DFT results

According to evGW0@r2SCAN, aluminum nitride (AlN) (No. 216) (at 3 gigapascals) has a calculated energy gap of 5.28 eV. Experimentally, AlN (zinc blende, F-43m) at ambient pressure has a band gap of 5.34 eV (indirect).
According to optPBE-vdW, Co$_8$InGeAl$_6$ (No. 69) has a calculated energy gap of 0.00 eV.
At the hybrid DFT (HSE06) level, cadmium sulfide (CdS) (No. 160) (-3% [1-100] uniaxial strain) shows a calculated direct band gap of 2.126 eV, a strain-induced change in total energy of 3.999 meV per atom and a uniaxial stress (+ tensile, − compressive) of -1.503 GPa. When unstrained CdS (P63mc) is measured, the band gap is 2.4 eV (bulk).
At the MACE-MPA-0 (machine-learned potential) level, IrCo2CuAl4 (R-3m) shows a frequency of the lowest Γ-point optical mode (negative values denote imaginary frequencies) of 89.18 1/cm.
At the hybrid DFT (HSE06) level, silica (SiO$_2$) (No. 14) shows a calculated direct band gap of 7.472 eV. When SiO2 (P42/mnm) is measured, the optical gap is 8.75 eV (single crystal, 290 K, optical absorption threshold).
At the hybrid DFT (HSE06) level, sphalerite-type cadmium selenide (+1.5% [111] uniaxial strain) shows a calculated direct band gap of 1.444 eV, a hole effective mass (harmonic mean over directions) of 0.276 m₀, a strain-induced change in total energy of 0.587 meV per atom and a uniaxial stress (+ tensile, − compressive) of 0.914 GPa. Experiment gives unstrained CdSe (P63mc) a hole mass of 0.6 m_e (density-of-states). Experiment gives unstrained CdSe (sphalerite, F-43m) a band gap of 1.7 eV (300 K, direct).
According to DFT (r2SCAN), Co3AgAl4 (Im-3m) (remark: doubtful) has a K$_0$ of 151 GPa.
According to PET-OMAD-S (machine-learned potential), Sc$_4$AuHgC$_2$ (No. 187) has a heat of formation of -0.60 eV/atom.
At the r2SCAN+rVV10 level, Pb$_4$Sb$_6$S$_{13}$ (No. 1) (at 1.5 gigapascals) shows a maximum distance from Sb to its first-shell neighbors of 3.364 angstrom and a volumetric strain of -3.751 %.
According to DFT (r2SCAN), Mo4AlRuN2 (P-6m2) (-0.5% uniaxial strain along [11-20]) has an average DOS within approximately ±0.2 eV of the Fermi level of 0.616 states/eV per atom, a strain-induced change in total energy of 0.085 meV per atom and a uniaxial stress (+ tensile, − compressive) of -0.775 GPa.
According to DFT-LDA, BiSe2 (C2/m) (-0.75% biaxial strain in the (001) plane) has a calculated direct band gap of 0.681 eV.
At the DFT (r2SCAN) level, MgRu$_4$Ga$_3$ (No. 166) shows a V/N of 13.8 Å³/atom.
At the MACE-MPA-0 (machine-learned potential) level, CoIrGeSi3 (R3m) shows a heat of formation of -0.38 eV/atom.
According to DFT (PBEsol), Fr$_4$K$_2$ICl$_5$ (No. 164) (at 4 gigapascals) has a calculated energy gap of 3.27 eV.
According to HSE06+D3, C$_{14}$H$_{24}$Ge$_2$ (No. 12) has a V/N of 10.0 Å³/atom.
According to SevenNet-0 (machine-learned potential), Gd$_3$Pt$_2$In$_3$ (No. 189) has a frequency of the lowest Γ-point optical mode (negative values denote imaginary frequencies) of 54.01 1/cm.